CdHgSe$_{2}$ (I$\bar{4}$2d) | PBEsol | elastic constant C44: 22.05 GPa | Poisson's ratio (Hill average): 0.370 | longitudinal speed of sound in a polycrystal: 3.233 km/s | transverse speed of sound in a polycrystal: 1.466 km/s | elastic Debye temperature: 160.9 K
BaNiAs (P-6m2) | PET-OMat-S (machine-learned potential) | elastic constant C44: 24.71 GPa | Poisson's ratio (Hill average): 0.289 | longitudinal speed of sound in a polycrystal: 3.982 km/s | transverse speed of sound in a polycrystal: 2.168 km/s | elastic Debye temperature: 248.4 K
CsTlPb$_{2}$Cl$_{6}$ (R3) | LDA (remark: doubtful: it relaxed to a cell whose proportions differ from the given one's by over 8%) | elastic constant C44: 1.51 GPa
CaMg$_{2}$NSb (P4/mmm) | PBEsol | elastic constant C44: 56.11 GPa | median energy of the optical transitions: 2.640 eV | Poisson's ratio (Hill average): 0.187 | longitudinal speed of sound in a polycrystal: 6.089 km/s | transverse speed of sound in a polycrystal: 3.778 km/s | elastic Debye temperature: 470.3 K
LiKPdH2 (I4mm) | PET-OMAD-S (machine-learned potential) | elastic constant C44: 1.17 GPa | Poisson's ratio (Hill average): 0.362
Al4P2AsSb (R3m) | PET-OMat-S (machine-learned potential) | elastic constant C44: 30.87 GPa | Poisson's ratio (Hill average): 0.274 | Vickers hardness (empirical estimate): 5.308 GPa | longitudinal speed of sound in a polycrystal: 5.920 km/s | transverse speed of sound in a polycrystal: 3.304 km/s | elastic Debye temperature: 381.7 K
Ti2Ir (I4/mcm) | PET-MAD-S 1.6 (machine-learned potential) (remark: doubtful: the cell is unstable against strain in DFT) | elastic constant C44: 18.03 GPa | Poisson's ratio (Hill average): 0.418
MgTlO$_{6}$Cl (P312) | HSE06 | elastic constant C44: 16.91 GPa | Poisson's ratio (Hill average): 0.367 | longitudinal speed of sound in a polycrystal: 5.564 km/s | transverse speed of sound in a polycrystal: 2.552 km/s | elastic Debye temperature: 388.9 K
wurtzite BAs | r2SCAN | elastic constant C44: 115.6 GPa | highest zone-centre vibration of the computed cell: 721.0 cm⁻¹ | Poisson's ratio (Hill average): 0.132 | longitudinal speed of sound in a polycrystal: 7.936 km/s | transverse speed of sound in a polycrystal: 5.166 km/s | elastic Debye temperature: 704.9 K; vs experiment: BAs (F-43m): Debye temperature = 668 K (single crystal, calorimetric, low-temperature heat capacity); BAs (cubic, F-43m): Poisson's ratio = 0.22
Ca$_{2}$RhN$_{2}$ (I4/mmm) | SevenNet-l3i5 (machine-learned potential) | elastic constant C44: 38.42 GPa | Poisson's ratio (Hill average): 0.263 | longitudinal speed of sound in a polycrystal: 5.571 km/s | transverse speed of sound in a polycrystal: 3.159 km/s | elastic Debye temperature: 414.0 K
Li$_{2}$HgSiSe$_{4}$ (I$\bar{4}$) | PET-MAD-S 1.6 (machine-learned potential) | elastic constant C44: 22.38 GPa | Poisson's ratio (Hill average): 0.305 | longitudinal speed of sound in a polycrystal: 3.420 km/s | transverse speed of sound in a polycrystal: 1.812 km/s | elastic Debye temperature: 207.7 K
Sc$_{2}$RuNi (P4/mmm) | HSE06 | elastic constant C44: 51.86 GPa | Poisson's ratio (Hill average): 0.284 | longitudinal speed of sound in a polycrystal: 5.790 km/s | transverse speed of sound in a polycrystal: 3.177 km/s | elastic Debye temperature: 418.4 K
Cu$_{2}$GaBS$_{4}$ (I$\bar{4}$) | PET-OMAD-S+D3(BJ) (machine-learned potential) | elastic constant C44: 62.15 GPa | Poisson's ratio (Hill average): 0.314 | longitudinal speed of sound in a polycrystal: 6.131 km/s | transverse speed of sound in a polycrystal: 3.194 km/s | elastic Debye temperature: 426.9 K
TiGaB (P$\bar{6}$m2) | MACE-MPA-0 (machine-learned potential) | elastic constant C44: 129.6 GPa | Poisson's ratio (Hill average): 0.207 | longitudinal speed of sound in a polycrystal: 7.176 km/s | transverse speed of sound in a polycrystal: 4.364 km/s | elastic Debye temperature: 622.0 K
HgZn$_{3}$Se$_{3}$Te (R3m) | Stillinger-Weber (force field) | elastic constant C44: 19.44 GPa | Poisson's ratio (Hill average): 0.327 | longitudinal speed of sound in a polycrystal: 4.007 km/s | transverse speed of sound in a polycrystal: 2.031 km/s | elastic Debye temperature: 230.7 K
MgTiPtZn (F-43m) | HSE06 | elastic constant C44: 90.21 GPa | Poisson's ratio (Hill average): 0.315 | longitudinal speed of sound in a polycrystal: 4.810 km/s | transverse speed of sound in a polycrystal: 2.501 km/s | elastic Debye temperature: 333.9 K
Al$_{2}$CO (R$\bar{3}$m) | PET-OMat-S (machine-learned potential) | elastic constant C44: 102.0 GPa | Poisson's ratio (Hill average): 0.233 | longitudinal speed of sound in a polycrystal: 10.09 km/s | transverse speed of sound in a polycrystal: 5.954 km/s | elastic Debye temperature: 907.1 K
MgPtAgIn (F$\bar{4}$3m) | PBEsol | elastic constant C44: 66.16 GPa | Drude plasma energy (mean over directions): 7.757 eV | resistivity times mean free path, ρλ (mean over directions): 9.567 10⁻¹⁶ Ω m² | Poisson's ratio (Hill average): 0.379
MgTa$_{2}$Sn (P4/mmm) | PBEsol | elastic constant C44: 81.19 GPa | Drude plasma energy (mean over directions): 4.428 eV | Drude plasma energy (in the basal plane): 3.942 eV | Drude plasma energy (along c): 5.266 eV | resistivity times mean free path, ρλ (mean over directions): 17.43 10⁻¹⁶ Ω m² | resistivity times mean free path, ρλ (in the basal plane): 20.62 10⁻¹⁶ Ω m²
Cs2CuAuCl6 (I4/mmm) | MACE-MPA-0 (machine-learned potential) | elastic constant C44: 3.98 GPa | Poisson's ratio (Hill average): 0.290 | longitudinal speed of sound in a polycrystal: 2.360 km/s | transverse speed of sound in a polycrystal: 1.282 km/s | elastic Debye temperature: 136.3 K
KNaAg$_{2}$Se$_{2}$ (P$\bar{3}$m1) | PET-OMAD-S (machine-learned potential) | elastic constant C44: 12.98 GPa | Poisson's ratio (Hill average): 0.281 | longitudinal speed of sound in a polycrystal: 3.259 km/s | transverse speed of sound in a polycrystal: 1.799 km/s | elastic Debye temperature: 206.9 K
Mg6CdZnTe8 (P4/mmm) | MACE-MPA-0 (machine-learned potential) | elastic constant C44: 21.52 GPa | Poisson's ratio (Hill average): 0.279 | longitudinal speed of sound in a polycrystal: 3.735 km/s | transverse speed of sound in a polycrystal: 2.069 km/s | elastic Debye temperature: 229.1 K
LaAu$_{2}$Ag$_{2}$ (I4/mmm) | PET-OMat-S (machine-learned potential) | elastic constant C44: 24.38 GPa | Poisson's ratio (Hill average): 0.422
YLa2Ga3 (P4/mmm) | MACE-MPA-0 (machine-learned potential) | elastic constant C44: 35.35 GPa | Poisson's ratio (Hill average): 0.311 | longitudinal speed of sound in a polycrystal: 3.810 km/s | transverse speed of sound in a polycrystal: 1.994 km/s | elastic Debye temperature: 225.8 K